According to PET-OMAD-S (machine-learned potential), IrCoSi2 (P2_1) has a V/N of 12 Å³ per atom. According to PET-MAD-S 1.6 (machine-learned potential), NaCl-type LiBr has a Hill-averaged shear modulus G_H of 18.67 GPa, a Young's modulus (Voigt–Reuss–Hill average) of 45.73 GPa, a c11 of 49.34 GPa, a c12 of 16.82 GPa, a c44 of 20.48 GPa and a ν_H of 0.225. Experimentally, it has a shear modulus of 15.06 GPa (rock salt, 295 K, Hill average of single-crystal elastic constants, ultrasonic pulse), a Young's modulus of 37.67 GPa (NaCl structure, polycrystal, 298 K, Voigt-Reuss-Hill average of single-crystal constants, from single-crystal elastic constants), a C11 of 39.4 GPa (rocksalt), a C12 of 18.8 GPa (single crystal, 298 K), a C44 of 19.1 GPa (single crystal, 298 K) and a Poisson's ratio of 0.267 (single crystal, 300 K). According to PET-MAD-S 1.6 (machine-learned potential), ZrWC (P3m1) has a c44 of 25.94 GPa, a ν_H of 0.373, a v_L (polycrystal) of 5.065 km s⁻¹, an isotropic aggregate V_S of 2.276 km s⁻¹ and a Debye characteristic temperature from elastic data of 315.1 K. At the LDA level, the (11-20) surface of SrZn2N2 (P-3m1) (5.4 Å film) shows a conduction band minimum below the vacuum level of 3.7 eV.